When RbClF (I4/mmm, tetragonal) is calculated with DFT-HSE06, the volume is 25.7 Å3/atom.

When YPo (Fm-3m, cubic) is calculated with DFT-HSE06, the volume is 31.4 Å3/atom. When it is measured, the volume is 30.53 Å³/atom (diffraction).

We ran PET-MAD-S 1.6+D3(BJ) (machine-learned potential) on LaFAt$_2$ (R3m, rhombohedral) and found that its volume is 32.4 Å3/atom.

When Ba$_4$PBr$_5$ (Immm, orthorhombic) is calculated with DFT-r2SCAN, the volume is 39.9 Å3/atom.

When NaHgSe (C2/m) is calculated with DFT-r2SCAN, the volume is 28.6 Å3/atom.

We ran DFT-PBEsol on Y$_2$NiSi$_2$ (C2/m, monoclinic) and found that its volume is 18.4 Å3/atom.

When BiInS$_3$ (Cm, monoclinic) is calculated with HSE06+D3(BJ), the volume is 23.0 Å3/atom.

When Cu2Co8Ni (C2/m) is calculated with DFT-PBEsol, the volume is 10.6 Å3/atom.

We ran DFT-PBEsol on La2GaAl4Si (Amm2) and found that its volume is 20.8 Å3/atom.

When WPtNi (I4mm, tetragonal) is calculated with DFT-r2SCAN, the volume is 13.8 Å3/atom.

We ran MEAM (force field) on VPd (P4/nmm, tetragonal) (remark: doubtful: it relaxed to a cell whose proportions differ from the given one's by over 8%) and found that its volume is 14.4 Å3/atom.

We ran DFT-r2SCAN on Ti$_8$Ta$_4$Co$_3$Ni (I4/mmm, tetragonal) and found that its volume is 15.3 Å3/atom.

When HfZr$_3$Ir$_2$Ga$_6$ (R3m, rhombohedral) is calculated with DFT-r2SCAN, the volume is 16.6 Å3/atom.

We ran DFT (LDA) on Mg2NiS4 (Cmmm) and found that its volume is 18.0 Å3/atom.

We ran DFT-r2SCAN on antiperovskite Na$_3$TeH and found that its volume is 21.0 Å3/atom.

When thortveitite-type In2Ge2O7 (C2/m) is calculated with DFT-r2SCAN, the volume is 13.0 Å3/atom. When it is measured, the volume is 12.54 Å³/atom (diffraction).

When tetragonal Ag2CuTaTe4 (silver copper tantalum telluride) (P-42m) is calculated with DFT-r2SCAN, the volume is 30.8 Å3/atom.

When Hf$_2$NiCu$_3$Ga$_2$ (P3m1, trigonal) is calculated with DFT-r2SCAN, the volume is 14.7 Å3/atom.

When Pd3Ge4 (C2/m) is calculated with MACE-MPA-0 (machine-learned potential), the volume is 17.8 Å3/atom.

When CuInSe$_2$ (I-42m, tetragonal) is calculated with PET-MAD-S 1.6 (machine-learned potential), the volume is 26.4 Å3/atom. Experiment gives CuInSe2 (I-42d) a volume of 24.30 Å³/atom (293 K, diffraction).

We ran DFT-r2SCAN on La$_2$SnPbO$_2$ (P4mm, tetragonal) and found that its volume is 23.9 Å3/atom.

We ran DFT (LDA) on ScNiSn (F-43m, cubic) and found that its volume is 18.2 Å3/atom. In experiments on ScNiSn (Pnma), the volume is 18.03 Å³/atom (diffraction).

We ran PBEsol0+SOC on Ta$_3$NbSn$_2$O$_{12}$ (P1, triclinic) and found that its volume is 12.6 Å3/atom.

We ran DFT-HSE06 on Hf$_2$O (P4$_2$/mnm, tetragonal) and found that its volume is 15.5 Å3/atom.

When Y2Mn2ReNiSi4 (I-4) is calculated with SevenNet-l3i5 (machine-learned potential), the volume is 16.1 Å3/atom.

When Mg$_2$Al$_2$Te$_2$Se$_3$ (C2/m, monoclinic) is calculated with BEEF-vdW, the volume is 27.1 Å3/atom.

We ran r2SCAN0 on Al2Ga2NPAs2 (C2) and found that its volume is 18.3 Å3/atom.

We ran PET-OMat-S (machine-learned potential) on AgCdAlTe$_3$ (Cm, monoclinic) and found that its volume is 33.1 Å3/atom.

We ran DFT-r2SCAN on MgTi$_5$ (P-6m2, hexagonal) and found that its volume is 18.0 Å3/atom.

When Fe$_6$In$_2$Sn$_3$Pb (Imm2, orthorhombic) is calculated with DFT-PBEsol (remark: not the ground state), the volume is 17.4 Å3/atom.

We ran PET-OMat-S (machine-learned potential) on NiTi (Pnma, orthorhombic) and found that its volume is 13.7 Å3/atom. Experiment gives NiTi (P21/m) a volume of 13.68 Å³/atom (diffraction).

We ran DFT-r2SCAN on CsRbAuP (Ama2) and found that its volume is 33.4 Å3/atom.